Simulation summary

| Crystal | Symmetry | System | experimental value | Theory | Remark | Result |
|---|---|---|---|---|---|---|
| orthorhombic In2TeS | Pmn21 | -1.2% uniaxial deformation along [001] | - | PBEsol | without LO-TO splitting | highest zone-center phonon frequency 292 cm-1 |
| triclinic Mo2W | P-1 | - | - | r2SCAN | - | lowest optical phonon at the zone centre (negative if imaginary) 123.4 cm⁻¹ |
| Hf2PtS4Se2 | P3m1 | - | - | MACE-MPA-0+D3(BJ) (machine-learned potential) | - | lowest optical phonon at the zone centre (negative if imaginary) 20.03 cm⁻¹ |
| hexagonal diamond Si | P63/mmc | -0.5% uniaxial deformation along [0001] | unstrained Si (phase not stated): smallest direct gap = 3.4 eV (4.2 K, at Γ point) | HSE06 | - | calculated smallest direct gap 1.669 eV |
| hexagonal Al3As2Sb | P63mc | - | - | LAK | - | calculated smallest direct gap 1.370 eV |
| HfS2 | R-3m | - | HfS2 (hexagonal): band gap = 2.0 eV (indirect) | GW (G0W0 from r2SCAN) | doubtful: the step to a band edge, which was taken from another method's bands, may not hold here | calculated band gap 2.18 eV |
| orthorhombic ZnGeN2 | Pna21 | +2.25% biaxial strain in the (001) plane | unstrained ZnGeN2 (Pna21): volume = 11.40 Å³/atom (diffraction) | PBEsol | - | volume 11.7 Å³/atom |
| cubic Cu4YIn | F-43m | - | - | r2SCAN | - | lowest optical phonon at the zone centre (negative if imaginary) 117.4 cm⁻¹ |
| Ga5As3Sb2 | I-4m2 | - | GaAs0.6Sb0.4 (alloy, F-43m): band gap = 0.95 eV (298 K, E0 transition; flash-evaporated films and bulk samples, optical measurement) | LDA | - | calculated band gap 0.00 eV |
| orthorhombic Ga3SbN2 | Cmc21 | - | - | HSE06 | - | density 6.381 g/cm³; mean distance to the nearest neighbour 2.095 Å; lattice constant a 10.72 Å; lattice constant b 6.086 Å; lattice constant c 5.726 Å; mean distance from the Sb site to its 4 nearest neighbours 2.604 Å |
| monoclinic Ag4V | C2/m | - | - | PBEsol+SOC | - | net magnetic moment 0.00 μB/atom |
| orthorhombic TaYO4 | Cmc21 | - | - | PBEsol | - | static dielectric constant 29.4 |
| monoclinic InGa3AsSb2P | Pm | - | - | PET-OMAD-S (machine-learned potential) | - | shear modulus (Hill average) 29.09 GPa; Young's modulus (Hill average) 74.23 GPa; Poisson's ratio (Hill average) 0.276; Vickers hardness (empirical estimate) 4.392 GPa; longitudinal speed of sound in a polycrystal 4.187 km/s; transverse speed of sound in a polycrystal 2.329 km/s |
| orthorhombic In3Sc5N8 | Pmmm | - | - | PET-OMAD-S (machine-learned potential) | - | volume 11.7 Å³/atom |
| ZrTiPt2Si2 | P-4m2 | - | - | PBEsol | - | elastic constant C13 137.9 GPa; elastic constant C33 242.7 GPa; elastic constant C44 83.91 GPa; Poisson's ratio (Hill average) 0.321; longitudinal speed of sound in a polycrystal 5.385 km/s; transverse speed of sound in a polycrystal 2.765 km/s |
| tetragonal In4RbI5 | I4/m | (001)-plane biaxial strain: +2.25% | - | PET-OMAD-S (machine-learned potential) | without LO-TO splitting | highest zone-center phonon frequency 118 cm-1 |